Calculated properties

hexagonal PbS$_2$Ta in P6$_3$/mmc, (11$\bar{2}$0) surface, 5.1 Å thick layer
functional: r2SCAN+SOC
work function φ: 4.2 eV

monoclinic AlSe (aluminum monoselenide) in C2/m, two-dimensional structure, number of layers: 4
functional: r2SCAN+D3(BJ)
cleavage energy E$_{cl}$: 0.2 J m-2

tetragonal Ge$_3$Sn in P$\bar{4}$m2, neutral germanium on the tin site, 32-atom supercell, Sn-rich conditions
functional: GGA-PBE
E$_f$: -0.1 eV

LaPtGe in I41md, (110) surface, 4.5 Å film
functional: r2SCAN+SOC
remark: doubtful: it includes the strain energy of another functional's geometry
E$_{surf}$: 1.1 J m-2

tetragonal CGe$_2$O$_2$ in I$\bar{4}$m2
functional: PBE+D3(BJ)
total (electronic + ionic) dielectric constant: 9

tetragonal AgF$_6$PdRb$_2$ in I4/mmm
functional: GGA-PBEsol
DOS within ~0.4 eV of E$_F$: 0.286 states/eV per atom

monoclinic zirconium oxide, (010) surface, 5.2 Å thick layer
functional: GGA-PBE
CBM depth below vacuum: 1.7 eV
measured: ZrO2 (phase not stated): electron affinity = 2.5 eV

AgInTe2 in I-42d, (110) surface, 9.3 Å film
functional: GGA-PBE
E$_{surf}$: 0.2 J m-2

tetragonal CdCu$_4$Mg in I$\bar{4}$m2
functional: GGA-PBEsol
DOS within ~0.4 eV of E$_F$: 0.383 states/eV per atom
ΔH$_{mix}$ relative to MgCu$_2$ (Fd$\bar{3}$m) and CdCu$_2$ (Fd$\bar{3}$m): -24.10 meV per atom

Li2TaNbO6 in C2
functional: GGA-PBEsol
volume: 12 Å³ per atom

orthorhombic NbO$_5$Ta in Pmc2$_1$
functional: r2SCAN0
computed widest gap in the density of states around E$_F$: 4.270 eV
computed energy gap between occupied and unoccupied states: 4.270 eV

KNaTiF6 in F-43m, Ba substituting for K, 1 in 4
functional: LAK
net spin magnetic moment per cell: 1 Bohr magnetons
highest spin magnetic moment among all atomic sites: 0.241 Bohr magnetons

K2MgH4 in I4/mmm, O substituting for H (2-fold site), under +3.6% of biaxial strain in the (001) plane, 5% O
functional: LDA
net spin magnetic moment per cell: 0.976 Bohr magnetons
highest spin magnetic moment among all atomic sites: 0.115 Bohr magnetons

rhombohedral ClNNaSc in R3m, neutral scandium on the sodium site, supercell size: 52 atoms
functional: AM05
computed widest gap in the density of states around E$_F$: 2.953 eV
computed energy gap between occupied and unoccupied states: 0.243 eV

hexagonal HgSbTe$_2$ in P$\bar{6}$m2, (11$\bar{2}$0) surface, 5.2 Å thick layer
functional: GGA-PBE
remark: doubtful
E$_{surf}$: 0.1 J m-2

monoclinic CsInSe$_3$ in P2$_1$/c, (100) surface, 8.0 Å thick layer
functional: GGA-PBEsol
CBM depth below vacuum: 2.9 eV

alpha-quartz SiO2 in P3221, (0001) surface, 9.1 Å film
functional: HSE06@PBE
computed smallest direct gap: 5.703 eV
measured: bulk SiO2 (P42/mnm): optical gap = 8.75 eV (single crystal, 290 K, optical absorption threshold)

trigonal Mg$_2$O$_3$Zn in P$\bar{3}$m1, neutral zinc on the magnesium site, pure-element reservoirs, 24-atom supercell
functional: GGA-PBE
remark: doubtful: it includes the strain energy of another functional's geometry
E$_f$: 2.9 eV

Al4P3As in P-4m2, Se substituting for P (site 2 of 2), under +1.5% of biaxial strain in the (001) plane, 1 in 12
functional: MACE-MPA-0 (machine-learned potential)
substitutional energy: -0.1 eV

SnPtS4 in P2/m, sheet, 1 layer
functional: r2SCAN+rVV10
ionization potential (IP): 6.4 eV

Si$_2$TaTi, (100)-cut slab, ca. 7 Å thick, in the ordered crystal's own setting, outermost Ti sites occupied by Nb
functional: GGA-PBE
DOS within ~0.2 eV of E$_F$: 0.750 states/eV per atom

Ir (iridium), (110) surface, 4.1 Å thick layer
functional: r²SCAN
average nearest-neighbor distance ⟨d$_{NN}$⟩: 2.554 angstrom
slab thickness d between the centres of the outermost atoms: 2.496 angstrom
separation of the closest pair of atoms: 2.496 angstrom

trigonal Al$_3$Ga$_3$N$_5$P in P3m1, neutral phosphorus on the nitrogen site (site 1 of 5), supercell size: 36 atoms
functional: GGA-PBEsol
DOS within ~0.4 eV of E$_F$: 0.105 states/eV per atom

rhombohedral Al$_2$NbRu$_4$Ti in R$\bar{3}$m, neutral ruthenium on the titanium site, supercell size: 32 atoms
functional: r²SCAN
average outward breathing displacement of the defect's nearest neighbours: -0.020 angstrom
maximum host-atom displacement Δr$_{max}$: 0.021 angstrom